{"compound": "Rh₃Zn₂Si", "space_group": "Cmmm, #65", "method": "r2SCAN", "magnetic moment per atom [μ_B/atom]": 0.0}
{"compound": "tricopper silicide", "space_group": "P6₃/mmc, #194", "system": "(0001) slab", "method": "BEEF-vdW, on RPBE's structures", "adsorption energy ΔE_S calculated with the BEEF-vdW functional [eV]": -1.16}
{"compound": "Ti₂TcRh", "space_group": "Fm3̄m, #225", "system": "neutral Ti vacancy defect (Vac_Ti), Ti-rich conditions", "method": "r2SCAN", "defect formation energy [eV]": 3.6}
{"compound": "Cd11Pt(CN2)12", "space_group": "C2/m", "method": "B3LYP", "theoretical bandgap energy [eV]": 2.3}
{"compound": "monoclinic Nb6C5", "space_group": "C2/m", "system": "interstitial He", "method": "r2SCAN", "remark": "with a doubt in its output", "interstitial helium binding energy [eV]": -3.35}
{"compound": "SrLa2O4", "space_group": "Pnma", "method": "HSE06", "theoretical min. direct gap [eV]": 4.74}
{"compound": "Heusler Co₂ZrAl", "system": "(221) slab", "method": "r2SCAN", "vacuum work function [eV]": 3.6}
{"compound": "silver(III) oxide", "space_group": "Fdd2, #43", "method": "HSEsol", "magnetic moment per atom [μ_B/atom]": 0.0}
{"compound": "Zr3Sb4O12", "space_group": "Ccc2", "method": "derived from HSE06, and from the study of self-trapping (r2SCAN, with the carrier's self-interaction removed), with any spin-orbit correction", "theoretical band gap (including any spin-orbit correction) minus the self-trapped electron level depth [eV]": 1.02}
{"compound": "AuCd-type MoIr", "method": "LDA", "B0 [GPa]": 356}
{"compound": "NaIrO₃", "space_group": "Cmcm, #63", "system": "(011) slab", "method": "r2SCAN+rVV10", "γ_surf [J/m^2]": 1.1}
{"compound": "Ba₄Al₂Te₂S₅", "space_group": "P4/mbm, #127", "system": "neutral S vacancy defect (Vac_S)", "method": "r2SCAN", "change in total cell magnetization due to one vacancy [μB]": 0.00}
{"compound": "Ti₈ON₇", "space_group": "Fm3̄m, #225", "system": "neutral N vacancy defect (Vac_N), N-rich conditions", "method": "r2SCAN", "defect formation energy [eV]": 3.2}
{"compound": "NaV₄O₈", "space_group": "Cm, #8", "method": "r2SCAN+U", "maximum on-site magnetic moment [μB]": 1.38, "magnetisation μ0M [T]": 0.40, "energy change from FM to the most stable non-FM ordering [meV per magnetic atom]": 4}
{"compound": "LaMg₄Cu₂", "space_group": "P4₂/mnm, #136", "system": "(001) slab", "method": "r2SCAN", "γ_surf [J/m^2]": 1.0}
{"compound": "sulfur dioxide", "space_group": "Aea2, #41", "method": "r2SCAN+rVV10", "atomic volume [Å³ per atom]": 17, "measured": "volume 18.45 Å³/atom (143 K, diffraction)"}
{"compound": "GaAl₂Sb₃", "space_group": "Cc, #9", "method": "DD-r2SCANH with spin-orbit coupling", "theoretical bandgap energy [eV]": 1.4}
{"compound": "RaAu₂Bi₄", "space_group": "P4₂/mnm, #136", "system": "(311) slab", "method": "r2SCAN+rVV10", "remark": "perhaps lowered by a distortion", "γ_surf [J/m^2]": 0.5}
{"compound": "(NSeS)(NS2)7(AsF6)8", "space_group": "Cm", "method": "rev-vdW-DF2", "E_f [eV atom⁻¹]": -1.5}
{"compound": "Pr₂Zn₂I", "space_group": "P6₃/mmc, #194", "method": "r2SCAN+rVV10", "weighted surface energy γ̄ (Wulff shape) [J/m^2]": 0.81, "proportion of the equilibrium particle surface occupied by the dominant facet type [%]": 34, "ECS flatness": 1.84, "particle elongation (Gibbs–Wulff construction)": 1, "sphericity of the Wulff shape": 0.90, "formation energy at a particle size of 5 nm [eV atom⁻¹]": -0.566}
{"compound": "Sc₂AuZn₁₆", "space_group": "R3m, #160", "system": "(011̄1) slab", "method": "r2SCAN", "γ_surf [J/m^2]": 1.2}
{"compound": "Er₄GeTe₃", "space_group": "Cmmm, #65", "method": "r2SCAN+rVV10", "density [g/cm³]": 8.61, "E_compound − E_competing phases [meV atom⁻¹]": 6, "total density of states (TDOS) at EF [per eV per atom]": 0.34}
{"compound": "Y₃ScO₆", "space_group": "Ia3̄, #206", "method": "r2SCAN", "E_f [eV atom⁻¹]": -3.8}
{"compound": "MnFe₈", "space_group": "I4/mmm, #139", "system": "(102) slab", "method": "r2SCAN", "γ_surf [J/m^2]": 2.4}
{"compound": "tungsten pentoxide", "space_group": "Cmmm, #65", "method": "r2SCAN", "E_f [eV atom⁻¹]": -2.2, "measured": "W2O5 (phase not stated): formation enthalpy -1402.6 kJ/mol (298 K)"}
{"compound": "Sr₄InO₅", "space_group": "I4, #79", "system": "(130) slab", "method": "r2SCAN", "γ_surf [J/m^2]": 0.5}
{"compound": "Hf₃GeO₈", "space_group": "I4̄2m, #121", "system": "(001) slab", "method": "r2SCAN", "semi-local DFT electron affinity (EA) [eV]": 2.87, "ionization potential (semilocal DFT) [eV]": 8.07}
{"compound": "ScFeCo₂", "space_group": "Fm3̄m, #225", "method": "r2SCAN", "density [g/cm³]": 6.84, "E_compound − E_competing phases [meV atom⁻¹]": 72, "cohesion energy [eV atom⁻¹]": 4.73, "total density of states (TDOS) at EF [per eV per atom]": 0.26}
{"compound": "BiPtTe", "space_group": "P213", "method": "r2SCAN", "atomic volume [Å³ per atom]": 25}
{"compound": "tungsten dinitride", "space_group": "Fd3̄m, #227", "method": "r2SCAN", "high-frequency dielectric constant ε∞ (r2SCAN)": 8.64}
{"compound": "SrBi2O6", "space_group": "P-31m", "system": "(2-1-12) surface", "method": "r2SCAN", "γ_surf [J/m^2]": 0.8}
{"compound": "CaPbTi₂O₆", "space_group": "Amm2, #38", "method": "r2SCAN+U", "magnetic moment per atom [μ_B/atom]": 0.0}